We ran HSE06+D3 on stibiocolumbite (NbSbO4) and found that its high-frequency relative permittivity is 5.32.

When tetragonal bismuth(III) oxychloride in P4/nmm, No. 129 is calculated with optB86b-vdW, the length of lattice vector a is 3.909 Å and the c-axis lattice parameter is 7.373 Å. Experimentally, it has a = 3.883, c = 7.347 Å (tetragonal).

We ran MS2 on Ce1 P2 S7 Tl2 in P21/c, No. 14 (remark: in its own antiferromagnetic order) and found that its magnetic moment per atom is 0.0 μB per atom.

When Ba3 Gd2 P4 S16 in Pbcn, No. 60 (r²SCAN-relaxed geometry) is calculated with B3LYP, the theoretical E_g^dir is 3.84 eV.

When URu2Si2 in I4/mmm is calculated with HSE06+D3, the heat of formation is -1.0 eV per atom.

When I6 Te1 Tl2 in P21/c, No. 14 is calculated with BLYP (remark: it relaxed far from the starting structure), the length of lattice vector a is 8.538 Å, the lattice parameter b is 9.273 Å, the c-axis lattice parameter is 15.722 Å and the β is 121.54 °. Experiment gives it a = 7.765, b = 8.174, c = 13.756 Å (X-ray powder diffraction, on the paper's own axes).

We ran HSE06+D3 on Ge1 Te4 Zr1 in Cmc21, No. 36 and found that its theoretical E_g^dir is 0.64 eV.

We ran PBE+D3 on pyrite-type PtSb2 in Pa-3 and found that its longitudinal sound speed is 4.32 km/s, its shear wave velocity is 2.40 km/s and its Debye temperature is 279 K. In the lab, PtSb2 (Pa-3) shows a Debye temperature of 325 K (single crystal, 300 K, calorimetric, approximate, n-type, n = 2.26e18 cm-3 at 77 K, heat capacity).

We ran rVV10 on ZnMn2O4 in I41/amd and found that its Mn spin magnetic moment m_s is 3.08 Bohr magnetons.

When layered perovskite strontium pyroniobate in Cmc21, No. 36 is calculated with BLYP, the static dielectric constant κ is 89. In the lab, Sr2Nb2O7 (Cmc21) shows a static permittivity of 48 (at 10 kHz).

When TiOCl (titanium(III) oxide chloride) in Pmmn, No. 59 is calculated with vdW-DF-cx, the elastic stiffness constant C33 is 18.6 GPa, the elastic stiffness constant C44 is 11.9 GPa and the elastic stiffness constant C66 is 44.5 GPa.

We ran B3LYP on c-boron monoarsenide and found that its maximum phonon frequency at Γ with the non-analytical term correction is 697 cm^-1 and its LO(Γ) frequency is 697 cm^-1. Experimentally, it has a zone-centre LO phonon of 714 cm⁻¹ (zinc blende, Raman scattering).

We ran HSEsol on Pt2Si in I4/mmm and found that its atomic volume is 15 Å³/atom. In the lab, Pt2Si (I4/mmm) shows a volume of 15.49 Å³/atom (diffraction).

We ran r2SCAN on Cs1 Lu7 S11 in Cmce, No. 64 and found that its length of lattice vector a is 15.302 Å, its lattice parameter b is 13.394 Å and its c-axis lattice parameter is 18.831 Å. Measurements on it find a = 15.228, b = 13.357, c = 18.777 Å (293 K, diffraction, on the paper's own axes).

When TiOBr (titanium(III) oxybromide) in Pmmn, No. 59 is calculated with revTPSS (remark: it relaxed far from the starting structure), the atomic volume is 22 Å³/atom. In the lab, it shows a volume of 18.77 Å³/atom (diffraction).

We ran vdW-DF3-opt2 on cubic GaV4S8 and found that its magnetic moment per atom is 0.1 μB per atom. As measured, it has a saturation moment per atom of 0.062 μB.

We ran LDA on corundum-type Mg4Ta2O9 in P-3c1 (remark: the highest polar mode's) and found that its ω_TO(Γ) is 768 cm^-1.

We ran optB88-vdW on spinel iron(II) orthogermanate and found that its heat of formation is -1.4 eV per atom.

When Li2MoO3(TeO3) in P21/c is calculated with revPBE, the length of lattice vector a is 5.479 Å, the lattice parameter b is 13.652 Å, the c-axis lattice parameter is 8.647 Å and the β is 124.15 °.

We ran PBE on CaSnO3 in Pnma and found that its heat of formation is -2.2 eV per atom.

We ran revPBE on Eu in Im-3m (remark: in its own antiferromagnetic order) and found that its magnetic moment per atom is 0.0 μB per atom.

We ran rVV10 on LiNO3 (lithium nitrate) in R-3c, No. 167 and found that its atomic volume is 10 Å³/atom.

When θ-copper dialuminide is calculated with revPBE+D3, the isotropic shear modulus is 48.1 GPa, the E_iso is 127 GPa, the Poisson's ratio (polycrystalline average) is 0.321, the elastic stiffness constant C11 is 201 GPa, the elastic stiffness constant C12 is 89.6 GPa and the elastic stiffness constant C13 is 67.0 GPa. In experiments on it, the shear modulus is 41.4 GPa (4.2 K, ultrasonic pulse-echo), the Young's modulus is 105 GPa (body-centred tetragonal) and the Poisson's ratio is 0.34 (4.2 K, ultrasonic pulse-echo).

When PbHfO3 (lead hafnium oxide) in Pbam, No. 55 is calculated with optB86b-vdW, the heat of formation is -2.7 eV per atom.